Computed values

compound; space group; case; expt.; functional; remark; result
CsNaMnCl4Br2; I-4m2, #119; -; -; PET-OMat-S (machine-learned potential); -; E_f -1.4 eV atom⁻¹
C5H6N2O4; P-1, #2; +1% biaxial strain in the (010) plane; unstrained C5H6N2O4 (P-1): volume = 9.88 Å³/atom (293 K, diffraction); r2SCAN+D3(BJ); -; average volume per atom 9 Å³ per atom
Ni3Cu2; R-3m, #166; -; -; r2SCAN meta-GGA; -; "density of states N(E) averaged over approximately EF ± 0.2 eV 0.802 states/eV per atom; spin polarisation near the Fermi level -61.61 %; maximum atom-resolved spin moment 0.786 μ_B"
Nb5Si3; I4/mcm, #140; at 8 GPa; Nb5Si3 (β, tetragonal, I4/mcm) at ambient pressure: a = 10.01, c = 5.07 Å, density = 7.2 g/cm³ (from X-rays); r2SCAN meta-GGA; -; "cell length a 6.510 Å; lattice constant c 11.73 Å; crystal density 7.335 g/cm3; avg. NN distance rNN 2.537 Å; distance from niobium to the closest atom in its first coordination shell 2.558 Å; largest Nb–ligand distance in the first coordination shell 3.206 Å"
Pb2Cr3As2O2; I-4m2, #119; -2% biaxial strain in the (001) plane; -; HSE06 hybrid DFT; doubtful; average volume per atom 17 Å³ per atom
Hg4Zn3Se2Te5; R3m, #160; +1.5% shear strain between [1-100] and [0001]; -; PET-OMat-S (machine-learned potential); -; "E_strained − E_unstrained 0.323 meV per atom; shear component of the stress tensor 0.218 GPa"
Co5GaAl4; P4/mmm; -; -; r2SCAN+SOC; -; density of states N(E) averaged over approximately EF ± 0.2 eV 0.445 states/eV per atom
MnFeAu4Pd3; P-1; P-1 order with 100% unlike pairs; -; r2SCAN meta-GGA; -; "density of states N(E) averaged over approximately EF ± 0.4 eV 0.480 states/eV per atom; spin polarisation near the Fermi level -39.07 %; maximum atom-resolved spin moment 4.314 μ_B; total-energy difference E − E(ordered Cm) 0.180 meV per atom"
WRu2Ni; P4/mmm; -; -; HSE06 hybrid DFT; -; "density of states N(E) averaged over approximately EF ± 0.2 eV 0.320 states/eV per atom; mean Fermi velocity ⟨vF⟩ 7.615 10⁵ m/s"
YLuSi2; Amm2, #38; -; -; r2SCAN meta-GGA; -; bulk modulus B0 97 GPa
In2B3N4As; Imm2; -; -; DFT-LDA; -; density of states N(E) averaged over approximately EF ± 0.2 eV 0.209 states/eV per atom
D019 Fe3Ga; -; +1.5% biaxial strain in the (0001) plane; -; PBEsol+DMFT; -; calculated band gap 0.0 eV
Co2PtNi; P4/mmm, #123; -; -; OFR2; doubtful: it includes the strain energy of another functional's geometry; E_f -0.1 eV atom⁻¹
MnRhNiAl; Pmmm; -; -; r2SCAN meta-GGA; -; "density of states N(E) averaged over approximately EF ± 0.2 eV 0.324 states/eV per atom; mean Fermi velocity ⟨vF⟩ 5.082 10⁵ m/s; spin polarisation near the Fermi level 38.28 %; GH 86.31 GPa; aggregate Young's modulus Y (VRH) 223.0 GPa; maximum atom-resolved spin moment 3.850 μ_B"
WSn2Se6; P-6m2, #187; -; -; rev-vdW-DF2; -; average volume per atom 25 Å³ per atom
Zn5HgSe3Te3; P3m1, #156; -; -; SevenNet-l3i5 (machine-learned potential); -; "GH 17.72 GPa; aggregate Young's modulus Y (VRH) 47.15 GPa; C11 70.42 GPa; C12 38.36 GPa; C13 28.33 GPa; C33 85.92 GPa"